First-principles data

compound  space group  case  observed  functional  remark  result
Ti2ZnN  -  (10-10)-cut slab, ~13 Å thick  -  HSE06 hybrid DFT  -  calculated E_g 0.00 eV
Tl4InBr5  I4/m  -  -  PET-MAD-S 1.6 (machine-learned potential)  -  bulk modulus 19 GPa
ZrSe2  P63mc  sheet, 3 layers  ZrSe2 (P-3m1): electron affinity = 5.02 eV ((001) face, photoemission threshold minus known band gap)  r2SCAN+D3(BJ)  doubtful  CBM depth below vacuum 5.27 eV
La3TiSb5  P63/mcm  Ga_Sb center (8-fold site), 1 out of 20  -  GGA-PBEsol  -  density of states within about 0.4 eV of the Fermi energy 0.439 states/eV per atom